crystal, space group, case, theory, remark, result, experiment
trigonal Fe8CuNi3, "P-3m1, no. 164", at p = 4 GPa, EAM (force field), -, mean atomic volume 11.2 Å³/atom, -
ScTaMgAs, Pmmn, -, PBEsol, -, N(E) within ~0.2 eV of E_F 0.704 states/eV per atom, -
fluorite-type PtAl2, Fm-3m, -, PBE, -, mean atomic volume 17.6 Å³/atom, volume 17.20 Å³/atom (diffraction)
hexagonal Cu4Ga2O7, "P63/mmc, no. 194", -, SevenNet-l3i5 (machine-learned potential), -, formation energy -0.92 eV/atom, -
monoclinic Ge4Si5C5, "Cm, no. 8", -, GFN1-xTB (tight binding), doubtful: it relaxed to a cell whose proportions differ from the given one's by over 8%, theoretical bandgap energy 0.00 eV, -
tetragonal Nb2Se5, "I4/mmm, no. 139", at p = 2 GPa, GFN1-xTB (tight binding), doubtful: it relaxed to a cell whose proportions differ from the given one's by over 8%, mean atomic volume 35.9 Å³/atom, -
rock-salt CrN, Fm-3m, -, PW91, not the ground state, theoretical bandgap energy 0.00 eV, -
orthorhombic CdZnF4, "Cmmm, no. 65", -, PBEsol, -, cell parameter a 6.954 Å; b 7.005 Å; cell parameter along the c axis 3.301 Å; crystallographic density D_x 5.242 g/cm³; mean distance to the closest neighbouring atom 2.062 Å; min. F–1NN distance 1.993 Å, -
Si5Ge7, C2, -, r²SCAN, -, mean Si-site bond distance (CN = 4) 2.415 Å, -
orthorhombic LaInO3, "Imma, no. 74", -, SevenNet-0+D3(BJ) (machine-learned potential), -, energy difference ΔE with respect to the R-3c phase -10.65 meV per atom, -
Ga2GeSiO7, Cm, -, PBE, -, G_Hill 48.17 GPa; Young's modulus (Voigt–Reuss–Hill average) 128.9 GPa, -
MnFeTe2, -, "sheet, uniaxial strain ε_yy = -2%, y in-plane and ⊥ shortest lattice vector", PBEsol, -, theoretical bandgap energy 0.00 eV, -